Calculated properties

compound  symmetry  system  experiment  method  remark  result
BaAu3Ga2  P6/mmm  on the lattice of BaPd3Ga2  -  BEEF-vdW  -  electronic DOS in a window of about ±0.2 eV centered on the Fermi energy 0.486 states/eV per atom
Nb4ZnAlC2  #187  -  -  PBEsol  doubtful  resistivity ρ at 300 K 43.2 μΩ-cm
Hg4SSeTe2  #166  under 1.5 GPa pressure  -  rMGGAC  -  electronic DOS in a window of about ±0.2 eV centered on the Fermi energy 0.449 states/eV per atom
In3P2As  Pmn21  -  -  GFN1-xTB (tight binding)  -  isotropic shear modulus μ (Hill approximation) 20.74 GPa; Hill Young's modulus EH 56.02 GPa; Voigt-Reuss-Hill Poisson ratio ν_VRH 0.350; Vickers hardness predicted by an empirical model 3.132 GPa; polycrystalline longitudinal sound velocity 4.276 km s⁻¹; polycrystalline shear wave velocity 2.052 km s⁻¹
GaSnSb  #164  [1-100] axis strained uniaxially by +3%  -  r2SCAN  -  volume 31.8 Å^3/atom
TaTi2C  #194  -  -  optB88-vdW  doubtful: it includes the strain energy of another functional's geometry  formation energy from the elements -0.47 eV per atom
Mo2W2Se3S5  #8  -  -  vdW-DF2  -  computed band gap Eg 0.85 eV
BeZnSi2Sb3P  #1  -  -  PBEsol  -  volume 23.3 Å^3/atom
Al3PSb2  #119  biaxial ε∥ = -0.5%, (110) plane  -  TASK  -  computed band gap Eg 1.80 eV
AlBN2  #115  biaxial ε∥ = +2%, (001) plane  -  PBEsol  -  lowest Γ-point phonon frequency excluding acoustic modes (imaginary reported as negative) 239.2 1/cm; directionally averaged lattice thermal conductivity κL at 300 K 92.67 W/m-K; in-plane (⊥ c) lattice thermal conductivity at 300 K 107.2 W/m-K; mean phonon thermal conductivity κph at 300 K, excluding phonon-isotope scattering 95.01 W/m-K
IrSbAs  #14  -  IrSbAs (phase not stated): band gap 0.4 eV (ceramic, thermal gap, approximate, from data up to 800 K, resistivity vs temperature)  HSE06  -  computed band gap Eg 1.27 eV
VS2  #166  -  -  rVV10  -  volume 18.0 Å^3/atom
BaMg2Ge2  Fmmm  -  BaMg2Ge2 (I4/mmm): volume 24.71 Å³/atom (diffraction)  HISS  -  volume 24.5 Å^3/atom
TiAl2  #63  -  TiAl2 (Cmmm): volume 16.09 Å³/atom (diffraction)  PBEsol  -  volume 15.8 Å^3/atom
SiSe2  #122  under 1.5 GPa pressure  SiSe2 (Ibam) at ambient pressure: volume 28.28 Å³/atom (diffraction)  PBEsol  -  volume 23.9 Å^3/atom
pyrochlore Lu2Ti2O7  -  +1% biaxial strain in (001), no Poisson relaxation  -  HSE06+BSE  -  589 nm refractive index with excitonic contributions included 2.438